Calculated properties

When orthorhombic CoZnCrO4 (No. 74) is calculated with PBE+U, the a-axis lattice constant is 5.863 Å, the unit-cell parameter b is 5.899 Å and the unit cell dimension c is 8.315 Å.

When monoclinic Ge5Si7 (No. 8) is calculated with PBEsol, the a-axis lattice constant is 20.19 Å, the unit-cell parameter b is 3.892 Å, the unit cell dimension c is 6.424 Å, the mass per unit volume is 3.683 g/cm³, the avg. NN distance rNN is 2.372 Å and the conventional-cell β is 90.01 °.

When rhombohedral K2Li2AsBr (No. 160) is calculated with PBEsol, the a-axis lattice constant is 5.080 Å, the unit cell dimension c is 26.26 Å, the mass per unit volume is 2.096 g/cm³ and the avg. NN distance rNN is 2.874 Å.

We ran PBEsol on monoclinic In2GaAlP4 (No. 8) and found that its a-axis lattice constant is 13.26 Å, its unit-cell parameter b is 3.997 Å, its unit cell dimension c is 6.947 Å, its mass per unit volume is 4.122 g/cm³, its avg. NN distance rNN is 2.405 Å and its conventional-cell β is 99.91 °.

When tetragonal Sn2CdP2 (No. 99) (at 10 GPa) is calculated with PBEsol, the a-axis lattice constant is 4.742 Å, the unit cell dimension c is 5.171 Å, the mass per unit volume is 5.882 g/cm³, the avg. NN distance rNN is 2.516 Å and the average Sn-site bond length (4 nearest neighbors) is 2.641 Å.

When trigonal CsRbZrF6 (No. 156) is calculated with PBEsol, the a-axis lattice constant is 6.236 Å, the unit cell dimension c is 4.886 Å, the mass per unit volume is 4.274 g/cm³ and the avg. NN distance rNN is 2.225 Å.

When trigonal BeCdNCl (No. 156) (at 5 GPa) is calculated with PBEsol, the a-axis lattice constant is 3.507 Å, the unit cell dimension c is 5.925 Å, the mass per unit volume is 4.495 g/cm³, the avg. NN distance rNN is 1.851 Å, the minimum distance from Cd to its nearest neighbors is 2.127 Å and the distance from Cd to its farthest first-shell neighbor is 2.127 Å.

We ran PBE on Ni3Cu3Sn2 (Pm) (-1% uniaxial strain along [100]) and found that its a-axis lattice constant is 4.513 Å, its unit-cell parameter b is 4.352 Å, its unit cell dimension c is 5.564 Å, its mass per unit volume is 9.181 g/cm³, its avg. NN distance rNN is 2.578 Å and its minimum distance from Cu to its nearest neighbors is 2.545 Å.

We ran PBE on AgTlSn2As4 (I-4) (at 3 GPa) and found that its a-axis lattice constant is 6.099 Å, its unit cell dimension c is 11.98 Å, its mass per unit volume is 6.330 g/cm³, its avg. NN distance rNN is 2.584 Å and its average Ag-site bond length (4 nearest neighbors) is 2.541 Å.

We ran PBEsol on AlB2-type ScB2 and found that its a-axis lattice constant is 3.125 Å, its unit cell dimension c is 3.479 Å, its mass per unit volume is 3.756 g/cm³, its avg. NN distance rNN is 2.038 Å, its minimum distance from B to its nearest neighbors is 1.804 Å and its distance from B to its farthest first-shell neighbor is 1.804 Å. As measured, it has a = 3.146, c = 3.517 Å (AlB2 type) and a density of 3.67 g/cm³ (hexagonal).

We ran PBE+U on monoclinic Ba2Cr2MnO8 (No. 12) and found that its a-axis lattice constant is 12.43 Å, its unit-cell parameter b is 6.203 Å, its unit cell dimension c is 5.118 Å and its conventional-cell β is 110.4 °.

We ran PBEsol on monoclinic Hf2ZrGeSi2N8 (No. 5) and found that its a-axis lattice constant is 9.359 Å, its unit-cell parameter b is 7.408 Å, its unit cell dimension c is 6.593 Å, its mass per unit volume is 6.872 g/cm³, its avg. NN distance rNN is 1.809 Å and its conventional-cell β is 133.2 °.

We ran PBEsol on MgBeZn2S4 (R3m) and found that its a-axis lattice constant is 3.743 Å, its unit cell dimension c is 37.05 Å, its mass per unit volume is 3.240 g/cm³, its avg. NN distance rNN is 2.249 Å, its minimum distance from Be to its nearest neighbors is 2.077 Å and its distance from Be to its farthest first-shell neighbor is 2.245 Å.

We ran rev-vdW-DF2 on monoclinic Sn3GeO4 (No. 8) (at 3 GPa) and found that its a-axis lattice constant is 4.837 Å, its unit-cell parameter b is 4.626 Å, its unit cell dimension c is 11.28 Å, its mass per unit volume is 6.485 g/cm³, its avg. NN distance rNN is 2.071 Å and its minimum distance from Ge to its nearest neighbors is 1.926 Å.

We ran PBE on rhombohedral In3Ga3WO12 (No. 146) (-2% biaxial strain in the (0001) plane) and found that its a-axis lattice constant is 9.281 Å, its unit cell dimension c is 8.846 Å, its mass per unit volume is 7.016 g/cm³, its avg. NN distance rNN is 1.951 Å, its minimum distance from In to its nearest neighbors is 2.113 Å and its distance from In to its farthest first-shell neighbor is 2.628 Å.

When δ-NbNi3 (+2.4% biaxial strain in the (010) plane) is calculated with r2SCAN, the a-axis lattice constant is 4.318 Å, the unit-cell parameter b is 4.980 Å, the unit cell dimension c is 4.619 Å, the mass per unit volume is 8.995 g/cm³, the avg. NN distance rNN is 2.492 Å and the minimum distance from Ni to its nearest neighbors is 2.488 Å. When NbNi3 (Pmmn) is measured, a = 4.26, b = 5.116, c = 4.565 Å (diffraction, on the paper's own axes).

We ran PBE on face-centered cubic Co and found that its a-axis lattice constant is 3.518 Å, its mass per unit volume is 8.990 g/cm³ and its avg. NN distance rNN is 2.488 Å. As measured, Co (Fm-3m) has a = 3.54 Å and a density of 8.7 g/cm³ (β, 293 K).

When PtPdSe2S2 (P21/c) (+0.8% biaxial strain in the (001) plane) is calculated with PBEsol, the a-axis lattice constant is 5.715 Å, the unit-cell parameter b is 8.062 Å, the unit cell dimension c is 5.522 Å, the mass per unit volume is 6.835 g/cm³, the avg. NN distance rNN is 2.288 Å and the minimum distance from Pd to its nearest neighbors is 2.339 Å.

When orthorhombic PdNiSi2 (No. 31) (-1.2% uniaxial strain along [010]) is calculated with PBEsol, the a-axis lattice constant is 3.415 Å, the unit-cell parameter b is 5.305 Å, the unit cell dimension c is 5.828 Å, the mass per unit volume is 6.961 g/cm³, the avg. NN distance rNN is 2.332 Å and the minimum distance from Si to its nearest neighbors is 2.327 Å.

We ran r2SCAN+D3(BJ) on α-As2Te3 (No. 12) and found that its a-axis lattice constant is 14.57 Å, its unit-cell parameter b is 4.018 Å, its unit cell dimension c is 9.972 Å, its mass per unit volume is 6.083 g/cm³, its avg. NN distance rNN is 2.703 Å and its conventional-cell β is 94.97 °. In the lab, it shows a = 14.4 Å (300 K, on the paper's own axes) and a density of 6.25 g/cm³ (monoclinic).

When orthorhombic Ta2O5 (No. 65) (-1% biaxial strain in the (100) plane) is calculated with PBE, the a-axis lattice constant is 3.898 Å, the unit-cell parameter b is 13.02 Å, the unit cell dimension c is 3.852 Å, the mass per unit volume is 7.509 g/cm³, the avg. NN distance rNN is 1.942 Å and the minimum distance from O to its nearest neighbors is 1.908 Å. In the lab, unstrained Ta2O5 (phase not stated) shows a density of 8.2 g/cm³ (printed as specific gravity).

When orthorhombic HfTiOs2As2 (No. 38) (-1% biaxial strain in the (100) plane) is calculated with LDA, the a-axis lattice constant is 7.744 Å, the unit-cell parameter b is 11.05 Å, the unit cell dimension c is 6.365 Å, the mass per unit volume is 13.84 g/cm³, the avg. NN distance rNN is 2.521 Å and the minimum distance from As to its nearest neighbors is 2.441 Å.

When monoclinic RhCu2Al6 (No. 12) (at 10 GPa) is calculated with r2SCAN, the a-axis lattice constant is 7.923 Å, the unit-cell parameter b is 5.729 Å, the unit cell dimension c is 6.383 Å, the mass per unit volume is 4.812 g/cm³, the avg. NN distance rNN is 2.426 Å and the minimum distance from Rh to its nearest neighbors is 2.444 Å.

When rhombohedral K2Mn3HfF12 (No. 166) is calculated with PBE+U, the a-axis lattice constant is 7.612 Å and the unit cell dimension c is 20.05 Å.